First-principles data

V<sub>3</sub>S<sub>2</sub> (space group I4/mmm) by r2SCAN+D3(BJ) → atomic volume 14.3 Å³ per atom
Co<sub>2</sub>Ag<sub>2</sub>CuRu (space group C2/m) by MACE-MPA-0 (machine-learned potential) → atomic volume 14.3 Å³ per atom
gallium telluride (space group R-3m) by r2SCAN+D3(BJ) → atomic volume 30.4 Å³ per atom [observed: GaTe (C2/m): volume = 29.94 Å³/atom (diffraction)]
Ba<sub>2</sub>Pt<sub>4</sub>InSn (space group P-3m1) by DFT-PBEsol → atomic volume 25.1 Å³ per atom
LaNi<sub>2</sub>In (space group P6<sub>3</sub>/mmc) by DFT-PBEsol → atomic volume 19.3 Å³ per atom
CaMgY<sub>2</sub> (space group P4/mmm) by DFT-r2SCAN → atomic volume 32.8 Å³ per atom
MgBePb<sub>2</sub>P<sub>4</sub> (space group I-4) by PET-OMat-S (machine-learned potential) → atomic volume 23.9 Å³ per atom
Pb<sub>3</sub>SnTe<sub>2</sub>Se<sub>2</sub> (space group C2/m) by DFT-r2SCAN → atomic volume 31.5 Å³ per atom
Ir<sub>3</sub>RhAl<sub>12</sub> (space group Imm2) by PET-MAD-S 1.6 (machine-learned potential) → atomic volume 15.3 Å³ per atom
Sb<sub>2</sub>Ge<sub>2</sub>O<sub>7</sub> (space group C2/m) by DFT-r2SCAN → atomic volume 13.3 Å³ per atom
Ta2CS2 (space group C2/m) by rVV10 → atomic volume 16.4 Å³ per atom
Ga<sub>4</sub>NP<sub>3</sub> (space group P3m1) by PET-OMat-S (machine-learned potential) → atomic volume 18.6 Å³ per atom